| formula | space group | case | theory | result | observed |
|---|---|---|---|---|---|
| InGa2Al2Sb5 | C2 | - | DD-RSH-CAM with spin-orbit coupling | theoretical band gap 1.18 eV | - |
| Al4AsP3 | P6_3mc, hexagonal | - | r2SCAN+rVV10 | net magnetization 0.00 μ_B/atom | - |
| ScRu2Al | Fm-3m, cubic | - | r2SCAN | bulk modulus 180 GPa | - |
| In3S4 | P21/m | no spin | r2SCAN | formation enthalpy -0.69 eV per atom | - |
| ReTcSe2S2 | P-1, triclinic | - | HSE06 | theoretical Eg^dir 0.79 eV | - |
| ScGa2RhO6 | P-3m1, trigonal | temperature: 300 | Boltzmann equation in PET-MAD, on a structure that the potential relaxed and DFT didn't | Tr(κL)/3 at 300 K (BTE, ML interatomic potential) 21.15 W/(m K); phonon thermal conductivity in the direction of highest conductivity at 300 K from Boltzmann transport calculations with an ML potential 24.38 W/(m K); lowest principal lattice thermal conductivity (LTC) at 300 K from a phonon BTE calculation with a machine learning potential (MLP) 14.69 W/(m K); lattice thermal conductivity anisotropy ratio κ_max/κ_min at 300 K (BTE, machine-learned potential) 1.66; κL,avg (300 K, isotopically pure, BTE, MLIP) 21.30 W/(m K); MLIP-predicted mean relative line width of the phonon modes at 300 K from the Peierls-Boltzmann equation 2.16 % | - |
| LiGaMo4O8 | F-43m, cubic | - | r2SCAN | volume 10.9 Å³ per atom | - |
| alpha-Zr2N2S | - | - | r2SCAN+rVV10 | volume 14.5 Å³ per atom | volume = 14.43 Å³/atom (diffraction) |
| In2AlO2 | P-3m1, trigonal | - | r2SCAN | formation enthalpy -1.84 eV per atom | - |
| Be2GeS4 | Pmn2_1, orthorhombic | - | r2SCAN | net magnetization 0.00 μ_B/atom | - |
| MgAlF5 | Immm, orthorhombic | - | r2SCAN | volume 11.3 Å³ per atom | - |
| Ca3Mg6SnGeSi3 | P63 | - | HSE06 | theoretical band gap 0.39 eV | - |
| Be2SiC2 | Ibca, orthorhombic | - | r2SCAN+rVV10 | bulk modulus 203 GPa | - |
| BeAlRhSe4 | Imma, orthorhombic | (2 1 1) surface plane | r2SCAN | surface energy 0.69 J/m2 | - |
| HoMn6Ge6 | P6/mmm, hexagonal | - | r2SCAN | formation enthalpy -0.29 eV per atom | - |
| Tl4Si2Te5Se | C2, monoclinic | - | strained cells' stresses (r2SCAN+rVV10) | longitudinal elastic modulus (AMSET input) 21 GPa | - |
| Mg2MoO4 | Fd-3m, cubic | - | r2SCAN | G-modulus 54 GPa; Young's modulus E 147 GPa | - |
| spinel magnesium indium sulfide | - | - | HSE06 | theoretical band gap 2.78 eV | - |
| iodine monobromide (IBr) | Cmcm, orthorhombic | non-spin-polarized | HSE06+D3 | theoretical Eg^dir 2.57 eV; volumetric mass density 4.81 g cm⁻³ | IBr (orthorhombic, Cmc21): density = 4.416 g/cm³ (279 K) |
| CuZnAuSiTe4 | I-4, tetragonal | temperature: 300 | Boltzmann equation in r2SCAN+rVV10 | average lattice thermal conductivity at 300 K from the Boltzmann transport equation with r2SCAN 1.07 W/(m K); lattice thermal conductivity along the least conductive direction at 300 K (BTE, r2SCAN) 0.80 W/(m K); r2SCAN Boltzmann-transport lattice thermal conductivity anisotropy (highest/lowest direction) at 300 K 1.51; mean fractional phonon linewidth at T = 300 K from r²SCAN Boltzmann transport calculations 3.89 %; proportion of κL due to wave-like phonon tunnelling at 300 K (Boltzmann equation, r2SCAN) 8.05 % | - |
| Li3ScTi4Co2Ni3Ge5 | C2, monoclinic | - | r2SCAN | formation enthalpy -0.61 eV per atom | - |
| Ho2BeAl2B7 | Amm2, orthorhombic | - | phonons alone in r2SCAN, at 300 K | electronic mean free path ℓ at T = 300 K calculated with r²SCAN 18.7 nm | - |
| HfTaSi | Fmmm | - | r2SCAN, from the Fermi surface | average plasma frequency 4.00 eV | - |
| Sc3V5N | P4/mmm, tetragonal | - | r2SCAN | bulk modulus 124 GPa | - |